## RuAl2Co (Fm-3m), at 20 GPa
PBEsol results
density of states within about 0.2 eV of the Fermi level: 0.451 states/eV per atom
mean Fermi velocity: 5.166 10⁵ m/s

## Fe₃CoPt₄Ni₄ (Pmm2), +2% uniaxial deformation along [100], cell otherwise fixed
PBE results
net magnetic moment: 1.3 μB/atom

## CuAu-I-type GaSb₀.₅As₀.₅
PET-OMat-S (machine-learned potential) results
formation energy: -0.2 eV/atom

## rhenium hexachloride (R3̄), under an applied pressure of 6 GPa
r2SCAN+rVV10 results
volume: 20 Å³/atom

## Sn₄Ge₃ (C2/m), (010) in-plane biaxial strain of +2.4%
LDA (VWN) results
density of states within about 0.2 eV of the Fermi level: 0.508 states/eV per atom

## boron oxide (R3̄c)
rev-vdW-DF2 results
volume: 10 Å³/atom
lab value: B2O3 (P3121): volume 9.05 Å³/atom (diffraction)

## ordered PbS₀.₅Se₀.₅ (P4̄m2)
LAK results
hole mass (harmonic mean over directions): 0.628 m_e

## K₃VSi₂O₇ (Cmcm)
PBE+U results
lattice constant a: 5.615 Å
lattice constant b: 9.688 Å
lattice constant c: 13.65 Å

## NaHF2 (R-3m), -3.6% uniaxial strain along [0001]
PBEsol results
lowest optical phonon at the zone centre (negative if imaginary): 156.5 cm⁻¹
mean electronic relative permittivity: 1.722

## InAg₇O₄ (C2/m)
PBE results
shortest distance from In to its first shell of neighbours: 2.338 Å
longest distance from In to its first shell of neighbours: 2.338 Å

## zirconium nitride chloride, isolated sheet, biaxial in-plane strain ε = +2.4%
CHGNet 0.3.0 (machine-learned potential) results
remark: without LO-TO splitting
highest zone-center phonon frequency: 429 cm-1

## Ag₂NiSn (Fm3̄m), cell parameters taken from Cu₂NiSn
PBE results
density of states within about 0.2 eV of the Fermi level: 0.386 states/eV per atom
mean Fermi velocity: 8.428 10⁵ m/s
largest spin moment on one atom: 0.000 μB